Simulation summary

Zn2EuPAs [P3m1, trigonal]; PBEsol; average volume per atom: 19.8 Å3/atom
Ga6N3P2As [P3m1, trigonal]; PBEsol; average volume per atom: 15.8 Å3/atom
strontium aluminum hafnium oxide SrAl2HfO6 [R32, rhombohedral], at 8 GPa; r2SCAN; average volume per atom: 9.8 Å3/atom
W6Ir5Pt intermetallic [Pmm2, orthorhombic], at 2.5 GPa; PBEsol; average volume per atom: 14.7 Å3/atom
D019 Ir3Mo; PBE; average volume per atom: 14.6 Å3/atom [measured: volume = 14.29 Å³/atom (diffraction)]
NbMoO4 [C2/m], +1.2% biaxial strain in the (010) plane; PBEsol; average volume per atom: 11.4 Å3/atom
SiSn [C2/c]; PBE; average volume per atom: 27.4 Å3/atom
Ba2TiSnO6 [P4/mmm]; PBE; average volume per atom: 13.9 Å3/atom
TiMoS2Se2 [P3m1]; PBE+D3(BJ); average volume per atom: 19.0 Å3/atom
NaYBi intermetallic [I4/mmm, tetragonal]; MACE-MPA-0 (machine-learned potential); average volume per atom: 28.9 Å3/atom
magnesium tin nitride [P3m1, trigonal]; PBEsol; average volume per atom: 14.0 Å3/atom
In4YSc3N8 [P3m1]; PBEsol; average volume per atom: 15.2 Å3/atom
SiGe [Fm-3m, cubic]; MACE-MPA-0 (machine-learned potential); average volume per atom: 17.9 Å3/atom
lanthanum [Fm-3m, cubic], at 8 GPa; PBEsol+D3(BJ); average volume per atom: 25.4 Å3/atom [measured: La (P63/mmc) at ambient pressure: volume = 37.42 Å³/atom (diffraction)]
SnPb7S4Se4 [Cmmm, orthorhombic], -1% biaxial strain in the (100) plane; PET-MAD-S 1.6 (machine-learned potential); average volume per atom: 27.6 Å3/atom
CdSnO3 [C2/m], +2.4% uniaxial strain along [010]; PBE; average volume per atom: 14.6 Å3/atom
Au3In4Sn2 intermetallic [P-3m1, trigonal]; PET-OMat-S (machine-learned potential); average volume per atom: 25.2 Å3/atom
iron palladium boride FePdB [Ima2, orthorhombic]; PBEsol; average volume per atom: 10.3 Å3/atom
ZrV2N3 [I4/mmm]; SevenNet-0 (machine-learned potential); average volume per atom: 10.1 Å3/atom
tantalum niobium sulfide TaNbS5 [Amm2, orthorhombic]; optB88-vdW; average volume per atom: 24.9 Å3/atom
palladium lead silicide Pd8Pb3Si [P-6m2, hexagonal]; PBEsol; average volume per atom: 16.8 Å3/atom
GeSi3O8 [P-4], +2.4% biaxial strain in the (001) plane; PBEsol; average volume per atom: 15.9 Å3/atom
hafnium tin oxide Hf2SnO6 [P-3m1, trigonal]; SevenNet-0 (machine-learned potential); average volume per atom: 11.2 Å3/atom
indium gallium aluminum nitride In2Ga3AlN6 [P3m1, trigonal]; SevenNet-0+D3(BJ) (machine-learned potential); average volume per atom: 12.7 Å3/atom